DFT results

1. orthorhombic Cu2OF2 (Ibam, orthorhombic): r²SCAN magnetic moment at the Cu site 0.66 μ_B, magnetic moment at the O site 0.48 μ_B, magnetic moment at the F site 0.06 μ_B
2. Ca(VO)2(PO4)2 (Fdd2): r2SCAN+U magnetic moment at the V site 0.75 μ_B [experiment: ordered moment 0.9 μB (powder, for V, 1.8 K, saturation magnetization per V)]
3. ilmenite CoMnO3: r2SCAN+U magnetic moment at the Co site 2.55 μ_B, magnetic moment at the Mn site -2.58 μ_B, magnetic moment at the O site 0.07 μ_B
4. CuV3O8 (P-1): r²SCAN magnetic moment at the Cu site 0.61 μ_B
5. beta-MnB: r²SCAN magnetic moment at the Mn site 2.15 μ_B, magnetic moment at the B site -0.11 μ_B
6. cubic SrVO3 (Pm-3m): r²SCAN magnetic moment at the V site 0.82 μ_B
7. hexagonal SrGdSi4N7 (P63mc, hexagonal): r²SCAN magnetic moment at the Gd site 6.85 μ_B
8. cubic ScTiCoNi (F-43m, cubic): r²SCAN magnetic moment at the Sc site -0.11 μ_B, magnetic moment at the Ti site -0.07 μ_B, magnetic moment at the Co site 1.45 μ_B, magnetic moment at the Ni site 0.59 μ_B
9. cubic Fe3Si (Fm-3m, cubic): r²SCAN magnetic moment at the Si site -0.09 μ_B